SnGeSe2, sheet, +3.2% in-plane uniaxial strain perpendicular to the shortest lattice vector / HSE06 (remark: doubtful) / electron affinity 3.2 eV
AlB2-type YB2, ε_biax = +1% in the (0001) plane / PBE / lowest optical phonon at the zone centre (negative if imaginary) 346.0 cm⁻¹
tetragonal Ga5P2As2Sb (I-4m2) / MACE-MPA-0 (machine-learned potential) / bulk modulus 66 GPa
KNa3In2Al2 (P-4m2) / PBE / density of states within about 0.2 eV of the Fermi level 0.192 states/eV per atom
trigonal SnTi3C2Ge2 (P3m1) / LDA / volume 17 Å³ per atom
cubic perovskite SrSnO3, ε_[001] = -1%, uniaxial / PBE (remark: doubtful) / static dielectric constant 84 [experiment: unstrained SrSnO3 (Pnma): static permittivity = 12 (ceramic)]
hcp Os, ε_biax = +0.75% in the (0001) plane / r2SCAN / calculated band gap 0.0 eV [experiment: unstrained Os (P63/mmc): band gap = 0 eV (a metal, no gap)]
rhombohedral InAl7P8 (R3m) / GFN1-xTB (tight binding) / volume 22 Å³ per atom
monoclinic ZrPtS4 (P2/m), under +6.75% shear between [010] and [001] / PBE+D3(BJ) / energy relative to the unstrained cell 10.13 meV/atom / shear stress 2.450 GPa
Hf2Zr3O10 (R-3m), at 2 GPa / PBE / change in volume -0.808 %
rhombohedral Sr4PtO6 (R-3c) / PBE / volume 15 Å³ per atom [experiment: volume = 14.81 Å³/atom (diffraction)]
monoclinic Ta2V3CN4 (Cm) / PBE+rVV10L / density of states within about 0.2 eV of the Fermi level 0.455 states/eV per atom
rhombohedral ScBi2FeO6 (R3) / PBE (remark: doubtful: it includes the strain energy of another functional's geometry) / formation energy -1.8 eV per atom
trigonal PbZnSeTe (P3m1) / PBE / formation energy -0.4 eV per atom
tetragonal Sn4C3Ge (P-4m2) / PBE / density of states within about 0.2 eV of the Fermi level 0.173 states/eV per atom
monoclinic WTiSi2 (Pm), ε_[100] = -0.8%, uniaxial / PBEsol / longest distance from Si to its first shell of neighbours 2.667 Å / mean transverse strain 0.222 %
Ba3SrNb2O9 (P-3m1) / PBE / lattice constant a 6.007 Å / lattice constant c 7.754 Å / density 5.683 g/cm³ / mean distance to the nearest neighbour 2.186 Å / shortest distance from Sr to its first shell of neighbours 2.426 Å / longest distance from Sr to its first shell of neighbours 2.426 Å
orthorhombic Fe2CoPt (Cmcm), under +4.5% shear between [010] and [100] / PBEsol / net magnetic moment 1.8 μB per atom
Cd3Ga2SnO8 (Cm), -1% biaxial strain in the (100) plane / PBE+D3(BJ) (remark: doubtful) / hole mass (harmonic mean over directions) 2.988 m_e
orthorhombic Mg2AsO5 (Pnnm), ε_[010] = -3%, uniaxial / SevenNet-0 (machine-learned potential) / volume 14 Å³ per atom
rock salt ZrN (Fm-3m) / AM05 / volume 12 Å³ per atom [experiment: volume = 11.99 Å³/atom (diffraction)]
cubic HfO2 (Fm-3m) / LDA / calculated smallest direct gap 3.556 eV [experiment: HfO2 (monoclinic, P21/c): smallest direct gap = 5.61 eV (powder, 300 K, diffuse reflectance)]
MnBi2S4, sheet / PBEsol+U / largest spin moment on one atom 4.532 μB
In3Ga5Se8, sheet, in-plane ε_xx = ε_yy = +1% / PBE / electron affinity 4.4 eV